PBEsol predicts that PtNiS₂ (Pmmm, no. 47) (+3% equibiaxial strain in (001)) has an E(ε) − E(0) of 13.93 meV/atom and an avg. in-plane stress (+ = tension) of 4.526 GPa. SevenNet-l3i5 (machine-learned potential) predicts that Cu2NiSnS4 (I-4) (-0.75% biaxial strain in the (001) plane) has an E(ε) − E(0) of 0.346 meV/atom and an avg. in-plane stress (+ = tension) of -0.384 GPa. PBE predicts that Sn₂FeNbO₆ (P4/mmm, no. 123) (P = 6 GPa) has a D(E) averaged from about 0.2 eV below to about 0.2 eV above EF of 0.335 states/eV per atom, an electron spin polarization in an energy window around EF of -66.02 % and a maximum local spin moment of 2.166 μ_B. HSE06@PBE predicts that ordered Ga₀.₅Al₀.₅N (P3m1, no. 156) has a calculated electronic band gap of 3.72 eV. PBEsol gives W3Mo2 (C2/m) (-0.8% biaxial strain in the (001) plane) a calculated electronic band gap of 0.00 eV. PET-OMat-S (machine-learned potential) predicts that LaBi₂O₄Cl (P4/mmm, no. 123) ([110], [001] shear strain component = +2.25%) has a lowest optical-branch frequency at the BZ center (negative for an imaginary mode) of 48.78 cm^-1. PBEsol gives delafossite CuInO2 (R-3m) (-3% biaxial strain in the (0001) plane, other dimensions held) (remark: without LO-TO splitting) an ω_max(Γ) of 702 cm^-1. In experiments on unstrained CuInO2 (3-layer polytype, R-3m), the highest zone-centre phonon is 678 cm⁻¹ (powder, Raman). HSE06@PBE predicts that SnSi4C5 (P3m1) has a calculated electronic band gap of 1.50 eV. PBEsol predicts that ordered K₀.₅Na₀.₅CrF₄ (Immm, no. 71) has a net magnetization of 0.50 μ_B/atom. r2SCAN+rVV10 predicts that TaNbCN (P3m1, no. 156) (-2.4% equibiaxial strain in (0001)) has a D(E) averaged from about 0.2 eV below to about 0.2 eV above EF of 0.511 states/eV per atom. LDA (VWN) predicts that NbW7 (Im-3m) has a D(E) averaged from about 0.2 eV below to about 0.2 eV above EF of 0.451 states/eV per atom. MACE-MPA-0 (machine-learned potential) gives ordered MnZr₀.₅Ti₀.₅O₃ (R3, no. 146) a B0 of 150 GPa. PBE gives L21 Ni₂MnIn a V/N of 13.9 Å3/atom. In the lab, it shows a volume of 13.96 Å³/atom (diffraction). Stillinger-Weber (force field) predicts that ordered CdS₀.₅Te₀.₅ (P4̄m2, no. 115) (+1.5% equibiaxial strain in (110)) (remark: without LO-TO splitting) has an ω_max(Γ) of 357 cm^-1. PET-OMAD-S (machine-learned potential) predicts that ordered Ba₁.₅Sr₀.₅ZrNbO₆ (I4mm, no. 107) has a V/N of 14.0 Å3/atom. LDA predicts that Ga3Al2P5 (R3m) (remark: doubtful: it includes the strain energy of another functional's geometry) has an enthalpy of formation of -0.49 eV/atom. PW91 gives NiAl₂ (P3̄m1, no. 164) (uniaxial [0001] strain of -0.8%) a D(E) averaged from about 0.2 eV below to about 0.2 eV above EF of 0.413 states/eV per atom. LDA gives AuCrC₂O₆ (R3̄, no. 148) (remark: doubtful) a maximum local spin moment of 2.698 μ_B. PBEsol predicts that double perovskite Rb₂NaInF₆ has a calculated electronic band gap of 5.48 eV. LDA predicts that GeSb₂SeTe₃ (Cm, no. 8) (-3% biaxial strain parallel to (010), zero out-of-plane strain) has a calculated electronic band gap of 0.00 eV. MACE-MPA-0 (machine-learned potential) predicts that TiTa2Ge2Si4 (C2) has a lowest optical-branch frequency at the BZ center (negative for an imaginary mode) of 112.8 cm^-1. PET-OMat-S (machine-learned potential) gives Ta₂Nb₃MoC₆ (P3m1, no. 156) (-3% biaxial strain parallel to (112̄0), zero out-of-plane strain) an E(ε) − E(0) of 48.05 meV/atom and an avg. in-plane stress (+ = tension) of -24.63 GPa. PET-OMat-S (machine-learned potential) predicts that RbKLa2S4 (C2/m) has a lowest optical-branch frequency at the BZ center (negative for an imaginary mode) of 65.37 cm^-1. PBE predicts that TaNb₂CuAl₇ (Cm, no. 8) has a V/N of 16.0 Å3/atom.